Pt2CuAl2 in P3m1 by r2SCAN+rVV10 -> ΔEf -0.69 eV/atom
IrPtAl2 in Cmme by HSE -> mean atomic volume 14.1 Å³ per atom
TiV2Mn in Immm by r2SCAN-L -> density of states within about 0.4 eV of the Fermi energy 1.039 states/eV per atom
Li4RaSb2 in R-3m, +1% (0001) biaxial strain by revTPSS -> E_strained − E_unstrained 1.192 meV/atom, average in-plane normal stress (+ tensile, − compressive) 0.742 GPa
In4Al4PAs7 in R3m by PET-MAD-S 1.6 (machine-learned potential) -> mean atomic volume 25.3 Å³ per atom
Ti3N in P6322 by r2SCAN+SOC -> ΔEf -1.09 eV/atom
SnGe in R-3m, pressure: 1 GPa by MS0 -> density of states within about 0.2 eV of the Fermi energy 0.150 states/eV per atom, ⟨vF⟩ 5.277 10⁵ m/s
Ca8SeSTe6 in Pmm2 by GGA-PBEsol -> electron effective mass 0.52 m0
La3ZnIn2 in P4/mmm by r²SCAN (remark: without LO-TO splitting) -> highest Γ-point phonon frequency 114 1/cm
Ag2LaCu in F-43m by MACE-MPA-0 (machine-learned potential) -> minimum optical phonon frequency ω_min at the Γ point (imaginary modes negative) 56.35 1/cm
In2GaF5 in I4mm, +1% uniaxial strain along [110] by r2SCAN+rVV10 -> mean atomic volume 18.9 Å³ per atom
2H-silver aluminum oxide by r²SCAN -> K0 176 GPa
V5Ru in Cmmm, -1.5% (100) biaxial strain by r²SCAN (remark: without LO-TO splitting) -> highest Γ-point phonon frequency 321 1/cm
Ca2Cu3Sn in R-3m, on the lattice of Ca2Pt3Sn by r²SCAN -> mean nearest-neighbour (NN) spacing 2.848 Å, average nearest-neighbor distance at the 12-coordinate Cu site 3.005 Å
Cs2NaRhCl6 in Fm-3m by HSE -> computed lowest direct bandgap 2.895 eV
MgZnO2 in Pmc21 by GGA-PBEsol -> mean atomic volume 11.8 Å³ per atom
γ-magnesium orthosilicate, uniaxially strained by +3% along [111], zero transverse strain by r²SCAN -> computed band gap Eg 5.55 eV [experiment: unstrained Mg2SiO4 (forsterite, Pnma): band gap = 7.8 eV]
zinc-blende GaN in F-43m, -2% biaxial strain in the (110) plane by r2SCAN+D3(BJ) -> mean atomic volume 11.0 Å³ per atom [experiment: unstrained GaN (P63mc): volume = 11.52 Å³/atom (diffraction)]
MgCdZnSe2S in C2 by r2SCAN-L -> electron effective mass 0.17 m0
NbMoN in P4/nmm, (001) biaxial strain, ε∥ = +2%, ε⊥ = 0 by r²SCAN -> density of states within about 0.2 eV of the Fermi energy 0.330 states/eV per atom, E_strained − E_unstrained 22.40 meV/atom, average in-plane normal stress (+ tensile, − compressive) 13.78 GPa
antiperovskite La3AlN in Pm-3m by r²SCAN (remark: without LO-TO splitting) -> highest Γ-point phonon frequency 303 1/cm
Al2NP in P3m1, pressure: 4.5 GPa by GGA-PBEsol (remark: without LO-TO splitting) -> highest Γ-point phonon frequency 745 1/cm
2H-CuGaO2 in P63/mmc by B1WC -> computed lowest direct bandgap 3.449 eV [experiment: CuGaO2 (Pna21): optical gap = 1.47 eV (at an unstated temperature, by diffuse reflectance, on a powder)]
Zr2SnSe3Te3 in P3m1 by r2SCAN+rVV10 -> minimum optical phonon frequency ω_min at the Γ point (imaginary modes negative) 14.60 1/cm
Pb4Zn2Se5Te in P-3m1 by r²SCAN -> density of states within about 0.4 eV of the Fermi energy 0.041 states/eV per atom
YAuNiGe2 in I-4m2 by r²SCAN -> mean atomic volume 17.8 Å³ per atom
Sc2YAlO6 in R-3 by WC -> ΔEf -3.55 eV/atom
ZnSiN2 in R3m, at 3 GPa by r²SCAN -> volume strain εV -1.546 %
Ga2AlNP2 in I-4m2, -3% uniaxial strain along [001] by PET-OMAD-S+D3(BJ) (machine-learned potential) -> κl,avg (300 K) 27.88 W/mK, κ_lat ⊥ c at 300 K 31.75 W/mK, mean phonon thermal conductivity κph at 300 K, excluding phonon-isotope scattering 28.40 W/mK
WVS3Se in P3m1 by HSE06+D3(BJ) -> minimum optical phonon frequency ω_min at the Γ point (imaginary modes negative) 40.79 1/cm
TiZrS3Se in Cm by HSE -> computed band gap Eg 0.94 eV
CaSnSe2 in P4/mmm by r²SCAN -> ΔEf -1.37 eV/atom